According to PBEsol, Rh3NaB (No. 191) has a volume of 13.7 A^3/atom.

According to r2SCAN+rVV10, Al3AgNi2 (No. 123) has a volume of 13.1 A^3/atom.

According to HSE06, Bi2Sr2O2S3 (No. 12) has a volume of 22.9 A^3/atom.

At the r2SCAN level, scandium disilicide (No. 63) shows a volume of 16.8 A^3/atom. As measured, ScSi2 (P6/mmm) has a volume of 15.02 Å³/atom (diffraction).

At the PBEsol level, ordered Li3As0.5P0.5 (No. 187) shows a volume of 15.0 A^3/atom.

According to r2SCAN, Mn4MgSe2Te3 (No. 119) has a volume of 29.7 A^3/atom.

At the PBEsol level, MoWC (No. 164) shows a volume of 12.3 A^3/atom.

At the HSE03 level, MnIrCaSi2 (No. 119) shows a volume of 17.0 A^3/atom.

At the optB88-vdW level, CuPdLa2 (No. 123) shows a volume of 25.2 A^3/atom.

According to mBEEF, PbNiScLi (No. 216) has a volume of 16.1 A^3/atom.

According to r2SCAN, ordered Zn0.5Cd0.5HOF (No. 6) has a volume of 10.2 A^3/atom.

According to BLYP, AgNb6Ta (No. 200) has a volume of 19.0 A^3/atom.

At the PET-OMat-S (machine-learned potential) level, Cu2TaZr3Hf2 (No. 107) shows a volume of 19.5 A^3/atom.

According to r2SCAN+rVV10, ZnPbS2 (No. 31) (under 1 GPa) has a volume of 24.2 A^3/atom.

According to PBEsol, Bi2Zn3Sr3AsH3 (No. 146) has a volume of 20.4 A^3/atom.

According to PET-MAD-S 1.6 (machine-learned potential), ordered Cd0.5Hg0.5S0.5Se0.5 (No. 25) has a volume of 27.5 A^3/atom.

At the PBEsol level, NiMoTi2 (No. 123) shows a volume of 14.2 A^3/atom.

At the PBEsol level, HgCu2SiSeS2Te (No. 8) (uniaxial strain ε = -1% along [100]) shows a volume of 21.5 A^3/atom.

According to PET-MAD-S 1.6 (machine-learned potential), RaAlInTe4 (I222) (-2.4% uniaxial strain along [100]) has a volume of 38.8 A^3/atom.

According to PET-OMat-S (machine-learned potential), Cu2PdCa (No. 160) has a volume of 19.1 A^3/atom.

At the MACE-MPA-0 (machine-learned potential) level, RhIrBaO6 (No. 149) shows a volume of 15.8 A^3/atom.

At the MS0 level, InAlSb2 (P-4m2) (+0.8% biaxial strain in the (001) plane) shows a volume of 32.5 A^3/atom.

At the HSE06 level, TiWNbO9 (No. 156) shows a volume of 14.7 A^3/atom.

According to MACE-MPA-0 (machine-learned potential), CuPS (Pmn21) has a volume of 16.4 A^3/atom.

According to HSE06, CdCu2GeSe3Te (No. 8) has a volume of 24.7 A^3/atom.

According to r2SCAN, AlZn2AgTe4 (No. 121) (under 1.5 GPa) has a volume of 28.8 A^3/atom.

At the SevenNet-l3i5 (machine-learned potential) level, CuRhTe4 (No. 10) (uniaxial strain ε = +0.8% along [100]) shows a volume of 25.3 A^3/atom.

According to r2SCAN+D3(BJ), Bi3Ba2 (No. 71) has a volume of 38.5 A^3/atom. In the lab, it shows a volume of 38.43 Å³/atom (293 K, diffraction).

According to r2SCAN+rVV10, Mn3CrMo2 (No. 166) (+1% (0001) biaxial strain) has a volume of 12.4 A^3/atom.

According to LDA, Rh2RuTi (No. 123) has a volume of 13.4 A^3/atom.

According to rVV10, beta-As2Te3 (R-3m) (-3% uniaxial strain along [0001]) has a volume of 29.1 A^3/atom. When unstrained As2Te3 (C2/m) is measured, the volume is 28.35 Å³/atom (300 K, diffraction).

According to BLYP, RhPt5 (C2/m) has a volume of 16.4 A^3/atom.